First-principles data

| compound | space group | system | theory | remark | result | measured |
|---|---|---|---|---|---|---|
| chalcopyrite ZnSnP<sub>2</sub> | - | cobalt substitutional on tin, 1 in 8 | HSE06 | - | computed energy gap between occupied and unoccupied states 0.000 eV; total spin moment m<sub>s</sub> of the cell 1 μ_B; largest on-site spin moment 1.761 μ_B | - |
| intermetallic Au<sub>2</sub>Ag<sub>3</sub>In<sub>2</sub> | No. 12 | palladium substitutional on silver (next to 5 Ag, 4 Au and 3 In), 1 in 12 | r2SCAN+SOC | - | DOS within ~0.4 eV of E<sub>F</sub> 0.263 states/eV per atom | - |
| Ba5Ag | P4/mmm | Pt substituting for Ag, 1 in 4 | MS-PBEl | - | DOS within ~0.4 eV of E<sub>F</sub> 1.370 states/eV per atom | - |
| Ru | R-3m | neutral Ru vacancy (site 1 of 2), 36-atom cell, from the pure elements | HSE06 | doubtful: it includes the strain energy of another functional's geometry | ΔE<sub>f</sub> 2.77 eV | - |
| intermetallic Y<sub>3</sub>NiCu<sub>2</sub>Al<sub>3</sub> | No. 189 | - | PET-OMat-S (machine-learned potential) | without LO-TO splitting | maximum zone-center phonon frequency (no LO-TO splitting) 267 cm^-1 | - |
| Mg2Cd3SSe4 | R3m | (11-20) surface, 4.2 Å film | HSE06 | - | mean distance to the closest neighbouring atom 2.494 Å; film thickness t from the outermost nuclear positions 2.685 Å; minimum distance between any two atoms 2.361 Å | - |
| MnPdP (manganese palladium phosphide) | No. 129 | - | r²SCAN | - | lattice parameter a 3.674 Å; unit-cell parameter c 5.919 Å; volumetric mass density 7.994 g cm⁻³; mean distance to the closest neighbouring atom 2.301 Å; minimum distance between any two atoms 2.290 Å | - |
| GdAlO<sub>3</sub> (gadolinium aluminum oxide) | No. 74 | neutral aluminum vacancy, 40-atom cell | HSE06 | doubtful | computed largest energy gap near the Fermi level 4.655 eV; computed energy gap between occupied and unoccupied states 0.000 eV; total spin moment m<sub>s</sub> of the cell 53 μ_B; largest on-site spin moment 6.854 μ_B | undoped GdAlO3 (Pnma): optical gap 7.08 eV (host exciton energy) |
| SnGe<sub>2</sub>Se<sub>2</sub>Te (100) | No. 36 | 8.7 Å film | PBEsol | - | ionization potential 4.58 eV | - |
| Heusler LiNi<sub>2</sub>Ge | - | neutral nickel-on-germanium antisite, 32-atom cell | rev-vdW-DF2 | - | DOS within ~0.4 eV of E<sub>F</sub> 0.659 states/eV per atom | - |
| CaPdCuGa | R3m | neutral Pd vacancy, 32-atom cell | r²SCAN | - | average outward breathing displacement of the defect's nearest neighbours -0.017 Å; max. displacement of host atoms 0.155 Å | - |
| La<sub>2</sub>RhNi<sub>3</sub>Si<sub>4</sub> (lanthanum rhodium nickel silicide) | No. 115 | neutral interstitial lanthanum, 30-atom cell, from the pure elements | WC | doubtful: it includes the strain energy of another functional's geometry | ΔE<sub>f</sub> 4.68 eV | - |
| CuIn<sub>5</sub>Se<sub>8</sub> (copper indium selenide) | No. 5 | neutral selenium vacancy (site 3 of 4), 28-atom cell, from the pure elements | HSE06 | doubtful: it includes the strain energy of another functional's geometry | ΔE<sub>f</sub> 1.54 eV | - |
| HfZrTi<sub>6</sub>Ge<sub>4</sub> (hafnium zirconium titanium germanide) | No. 38 | - | HSE06 | - | enthalpy of formation -0.67 eV atom⁻¹ | - |
| delafossite AgInO<sub>2</sub> | - | mercury substitutional on indium, 1 in 7 | r²SCAN | doubtful | total spin moment m<sub>s</sub> of the cell 1 μ_B | - |
| Ba<sub>5</sub>SrSO<sub>5</sub> | No. 8 | - | SCAN+rVV10 | doubtful: it includes the strain energy of another functional's geometry | enthalpy of mixing ΔH<sub>mix</sub> from the C2/m end members Ba<sub>5</sub>SrO<sub>6</sub> and Ba<sub>5</sub>SrS<sub>6</sub> 66.55 meV/atom | - |
| CuHg<sub>2</sub>GaTe<sub>2</sub>S<sub>2</sub> | No. 5 | - | PBEsol+D3(BJ) | doubtful: it includes the strain energy of another functional's geometry | enthalpy of mixing ΔH<sub>mix</sub> from the I-42m end members CuHg<sub>2</sub>GaS<sub>4</sub> and CuHg<sub>2</sub>GaTe<sub>4</sub> 15.84 meV/atom | - |
| Rh3Ga2Al2 | R-3m | (0001) surface, 13.5 Å film | GAM | - | DOS within ~0.2 eV of E<sub>F</sub> 0.491 states/eV per atom | - |
| Ti<sub>6</sub>WO<sub>12</sub> (titanium tungsten oxide) | No. 148 | - | r2SCAN+D3(BJ) | - | largest on-site spin moment 1.156 μ_B | - |
| intermetallic Nb<sub>3</sub>ZnIn<sub>2</sub> | No. 123 | - | PBEsol | - | volume 17.8 A^3/atom | - |
| Ni<sub>3</sub>Si (nickel silicide) | No. 221 | cadmium substitutional on silicon, 1 in 8 | r²SCAN | - | substitutional energy 2.77 eV | - |
| intermetallic ZrAg<sub>5</sub> | No. 12 | - | MACE-MPA-0 (machine-learned potential) | - | Hill-averaged shear modulus G<sub>H</sub> 25.27 GPa; Hill-averaged Young's modulus 69.39 GPa; Poisson's ratio (Voigt–Reuss–Hill average) 0.373; longitudinal wave velocity of the polycrystalline aggregate 3.651 km s⁻¹; speed of sound (shear waves, polycrystal) 1.643 km s⁻¹; θ<sub>D</sub>^el 208.1 K | - |
| FrLiHgS<sub>2</sub> (francium lithium mercury sulfide) | No. 119 | neutral lithium vacancy, 25-atom cell | HSE06 | - | computed largest energy gap near the Fermi level 2.095 eV; computed energy gap between occupied and unoccupied states 0.000 eV | - |
| intermetallic Sr<sub>2</sub>PtZn | No. 11 | - | HSE06 | - | computed bandgap 0.00 eV | - |
| Sr<sub>2</sub>CaI<sub>6</sub> (strontium calcium iodide) | No. 12 | - | HSE06+D3 | - | computed minimum direct energy gap 4.892 eV | - |
| intermetallic Y<sub>3</sub>IrAg<sub>2</sub> (10-10) | No. 164 | 17.1 Å film | vdW-DF-C09 | - | DOS within ~0.2 eV of E<sub>F</sub> 0.731 states/eV per atom | - |
| BaCu<sub>2</sub>Si (barium copper silicide) | No. 194 | (11-20) surface, 10.3 Å film | r²SCAN | doubtful | DOS within ~0.2 eV of E<sub>F</sub> 0.295 states/eV per atom | - |
| Y8C3N | R-3m | - | PBEsol | - | enthalpy of formation -0.56 eV atom⁻¹ | - |
| Rb<sub>3</sub>PtO<sub>4</sub> (rubidium platinum oxide) | No. 139 | neutral rubidium vacancy (8-fold site), 32-atom cell | HSE12s | doubtful: the run may have ended in a false, metastable or unconverged electronic or spin state | DOS within ~0.4 eV of E<sub>F</sub> 0.451 states/eV per atom | - |
| Ti<sub>3</sub>PtSe<sub>6</sub> (titanium platinum selenide) | No. 148 | neutral interstitial oxygen, 30-atom cell | PBEsol | doubtful: the average over energy may be far from the value at the Fermi level itself, and can even change the other way | DOS within ~0.4 eV of E<sub>F</sub> 0.529 states/eV per atom | - |
| intermetallic AgCu<sub>3</sub>Al<sub>6</sub> | No. 156 | palladium substitutional on copper (site 1 of 3), 1 in 12 | optB88-vdW | - | DOS within ~0.4 eV of E<sub>F</sub> 0.281 states/eV per atom | - |
| In<sub>2</sub>AlBP<sub>4</sub> | No. 38 | lead substitutional on aluminum, 1 in 4 | WC | doubtful: it includes the strain energy of another functional's geometry | substitutional energy 2.28 eV | - |